Computed values

TPSS run on NbTi (Cmmm) finished: electronic DOS in a window of about ±0.4 eV centered on the Fermi energy = 1.592 states/eV per atom
SevenNet-0 (machine-learned potential) run on CrNO₄ (Cmcm) (remark: doubtful: it relaxed to a cell whose proportions differ from the given one's by over 8%) finished: bulk modulus B = 49 GPa
r²SCAN+SOC run on CNZr₃ (R-3) finished: calculated bandgap = 0.00 eV
PET-OMat-S (machine-learned potential) run on ordered Sc₀.₈₇₅In₀.₁₂₅N (C2/m) finished: mean atomic volume = 11.7 Å3/atom
GGA-PBE run on ordered AuAl₁.₂₅In₀.₇₅ (P-42m) finished: mean atomic volume = 20.6 Å3/atom
GGA-PBEsol run on YCuOSe (R3m) finished: calculated density = 5.906 g/cm3, mean distance to the closest neighbouring atom = 2.223 Å, length of lattice vector a = 3.903 Å, unit-cell edge length c = 15.82 Å, mean distance between the copper site and the 6 closest atoms = 2.506 Å
DFT-LDA run on Ga₂N₅Sc₂Y (Imm2) finished: directionally averaged hole effective mass (harmonic mean) = 0.509 mₑ
GGA-PBE run on NiZnSn2 (P-3m1) (remark: doubtful: it includes the strain energy of another functional's geometry) finished: E_f = -0.13 eV atom⁻¹
PET-OMat-S (machine-learned potential) run on InWO3 (Pm-3m), started as R3c finished: energy relative to the Pm-3m phase = -0.63 meV/atom
GGA-PBE run on B₂Fe₂Mg (I4/mmm) (remark: not the ground state) finished: mean atomic volume = 10.0 Å3/atom
DFT-LDA run on cubic potassium antimonide, 2 GPa finished: wavenumber of the lowest-lying optical phonon at the Brillouin zone centre (negative if imaginary) = 81.35 cm^-1
PBEsol0 run on ScInAl2N4 (P3m1) finished: calculated minimum vertical band gap = 3.490 eV
GGA-PBEsol run on cubic strontium fluoride (remark: without LO-TO splitting) finished: maximum zone-center phonon frequency (no LO-TO splitting) = 284 cm^-1 [expt.: highest zone-centre phonon = 383 cm⁻¹ (fluorite, 300 K)]
MS2 run on ordered GaP₀.₈₇₅As₀.₁₂₅ (Cm) (remark: doubtful: it includes the strain energy of another functional's geometry) finished: E_f = -0.40 eV atom⁻¹
GGA-PBEsol run on scandium(III) oxide (R-3c), 6 GPa (remark: without LO-TO splitting) finished: maximum zone-center phonon frequency (no LO-TO splitting) = 664 cm^-1 [expt.: Sc2O3 (Ia-3) at ambient pressure: highest zone-centre phonon = 669 cm⁻¹ (powder, Raman)]
GGA-PBEsol run on rock-salt InSe (Fm-3m) finished: calculated density = 6.572 g/cm3, mean distance to the closest neighbouring atom = 2.904 Å, length of lattice vector a = 5.808 Å, mean distance between the selenium site and the 6 closest atoms = 2.904 Å [expt.: InSe (phase not stated): density = 5.55 g/cm³]